Computed values

| Formula | Symmetry | Case | experimental value | Functional | Remark | Average volume per atom [Å³/atom] |
|---|---|---|---|---|---|---|
| RhPt8 | I4/mmm | +1.5% uniaxial strain along [001] | - | DFT (r2SCAN) | - | 15.2 |
| cerium fluorosulfide | No. 129 | biaxially strained by +1.5% in the (001) plane | unstrained CeSF (P4/nmm): volume 18.45 Å³/atom (diffraction) | PET-OMat-S (machine-learned potential) | - | 18.7 |
| GeSi₅N₈ | No. 216 | - | - | SevenNet-0+D3(BJ) (machine-learned potential) | - | 8.6 |
| LiVS2 | C2/m | - | LiVS2 (P-3m1): volume 15.19 Å³/atom (diffraction) | PET-OMat-S (machine-learned potential) | - | 14.8 |
| C4O2Se4 | P21/c | +1.5% biaxial strain in the (010) plane | - | r2SCAN+D3(BJ) | - | 19.4 |
| ZnSc₆S₂ | No. 189 | - | - | PET-OMat-S (machine-learned potential) | - | 19.3 |
| Ga₂In₄P₅As | No. 156 | - | - | GFN1-xTB (tight binding) | - | 25.0 |
| Ca₃BaS₄ | No. 65 | P1̄ ordering | - | hybrid DFT (HSE06) | - | 25.6 |
| AgCuZnGeTe4 | I-4 | +1% biaxial strain in the (001) plane | - | DFT (r2SCAN) | - | 29.1 |
| Tl₄Fe₅Mn | No. 123 | - | - | HISS | doubtful: it relaxed to a cell whose proportions differ from the given one's by over 8% | 19.0 |
| mercury telluride | No. 181 | - | HgTe (F-43m): volume 33.85 Å³/atom (diffraction) | DFT-PBEsol | - | 30.8 |
| PbRu₂Y₃ | No. 123 | - | - | DFT-PBEsol | - | 21.9 |